First-principles data

Ca2N in Pbcn by r2SCAN+rVV10 (remark: the magnetic order is undecided) -> largest atomic moment 0.13 μB, magnetisation 0.16 T, size of the spin polarisation at Fermi level 55 %
Rb2Ba2SbP in P-6m2 by r2SCAN -> shear modulus 15 GPa, Young's modulus 38 GPa
FeInF5 in C2/c by r2SCAN+U -> density 4.52 g/cm³, energy above competing phases 26 meV/atom
(11-20) YGa2 surface in P6/mmm by r2SCAN -> surface energy 1.40 J/m2
(101) K2PrSbS4 surface in C2 by r2SCAN -> surface energy 0.28 J/m2
MgTe in Fm-3m, temperature: 600, bands: hse06, carriers: electrons, doping: 19 by perturbation theory (r2SCAN) -> electronic permittivity, as AMSET was given it 7.5
Ag2TeO3 in P21/c by r2SCAN -> density 7.10 g/cm³, energy above competing phases 35 meV/atom, cohesive energy 3.39 eV/atom
CaLa(O2)2F in Cmcm by r2SCAN -> shear modulus 44 GPa, Young's modulus 114 GPa
(010) GaSCl surface in Pnnm by r2SCAN+rVV10 -> ionization energy 7.96 eV
Ba3Cu2Sn2Se8 in Fdd2 by HSE06 -> volume 29.4 Å³/atom
Sr2MgBi2 in Cmc21, temperature: 600, bands: hse06, carriers: holes, doping: 19 by AMSET without the carriers' screening of phonons (r2SCAN's bands fitted to HSE06's, with spin-orbit coupling) -> Seebeck coefficient with 10¹⁹ holes per cm³ at 600 K by AMSET 317 μV/K, peak power factor with holes at 600 K by AMSET 8.7 μW/(cm K²), peak power factor with holes at 600 K by AMSET along the best axis 10.2 μW/(cm K²), ratio of the best axis's peak power factor with holes at 600 K by AMSET to the worst axis's at that doping 1.3, peak figure of merit with holes at 600 K for an assumed lattice 0.38
Ga2Al3SI9 in P1 by r2SCAN -> volume 44.4 Å³/atom
(100) La3Ga5O12 surface in Ia-3d by r2SCAN -> surface energy 1.31 J/m2
LiNbO3-type ZnSnO3 in R3c, carriers: electrons by PBEsol, with HSE06's band energies -> acoustic phonons' share of the electrons' resistance, to the nearest 5% 5 %, electrons' density-of-states mass on HSE06's bands 0.24 mₑ
(01-12) Ir2Cu3 surface in R-3m by PBEsol -> work function 5.13 eV
Ta2Zn3Al14Ge in R-3m by r2SCAN -> net magnetic moment 0.00 μB/atom
CaAlB3O7 in P3m1 by r2SCAN -> formation energy -2.72 eV/atom
Zn12GaAl3Sb8Te10 in P21 by r2SCAN+rVV10 -> formation energy -0.36 eV/atom
BiNOF6 in P-1 by r2SCAN+rVV10 -> density 4.60 g/cm³, energy above competing phases -36 meV/atom, cohesive energy 3.31 eV/atom
CuGaGe2P4 in Pc by r2SCAN+rVV10 -> lattice thermal conductivity in its best direction at 300 K by the Boltzmann equation in r2SCAN 50.36 W/(m K), rise in the lattice thermal conductivity in r2SCAN with dispersion forces at 300 K with one isotope of each element 8.2 %
Ca5Ga2O3N2 in I4/mmm by r2SCAN -> net magnetic moment 0.00 μB/atom
layered alpha-LiAlO2, temperature: 300, grain: 20 by Boltzmann equation in PET-MAD, on a structure that the potential relaxed and DFT didn't -> mean lattice thermal conductivity in grains of 20 nm at 300 K by the Boltzmann equation in a learned potential 12.64 W/(m K)
AlSb in F-43m, carriers: holes by full matrix elements in PBEsol, on HSE06's bands -> hole mobility from full matrix elements 540 cm²/(V s)
ZnBe4Te5 in I-4 by r2SCAN -> net magnetic moment 0.00 μB/atom
LuVRh2SbAs in P-4m2 by r2SCAN -> volume 18.8 Å³/atom
U2Mo2C3 in C2/m, (100) surface by PBEsol -> work function 3.95 eV
Ba2BiAlTe5 in Pnma by r2SCAN -> shear modulus 13 GPa, Young's modulus 34 GPa
(2-1-13) Zr7NbMo surface in R3 by r2SCAN -> surface energy 1.74 J/m2
(001) Hf2NbAl surface in Cmcm by r2SCAN -> work function 4.31 eV
ScS in P63/mmc by r2SCAN -> volume 18.0 Å³/atom; vs measured: ScS (Fm-3m): volume = 17.23 Å³/atom (diffraction)
K2SrV4O12 in P4/nbm by r2SCAN -> theoretical least direct gap 3.40 eV
ZnGa2SnN4 in I-4, temperature: 300, grain: 20 by Boltzmann equation in PET-MAD, on a structure that the potential relaxed and DFT didn't -> share of the lattice thermal conductivity that is tunnelling between modes at 300 K by the Boltzmann equation in a learned potential 0.15 %, share of the heat-carrying phonons' scattering that is by four-phonon collisions at 300 K by the Boltzmann equation in a learned potential 3.3 %, free path beyond which half of the heat is carried at 300 K by the Boltzmann equation in a learned potential 253.8 nm, lattice thermal conductivity along a at 300 K by the Boltzmann equation in a learned potential 61.06 W/(m K), lattice thermal conductivity along b at 300 K by the Boltzmann equation in a learned potential 61.06 W/(m K), lattice thermal conductivity along c at 300 K by the Boltzmann equation in a learned potential 59.52 W/(m K)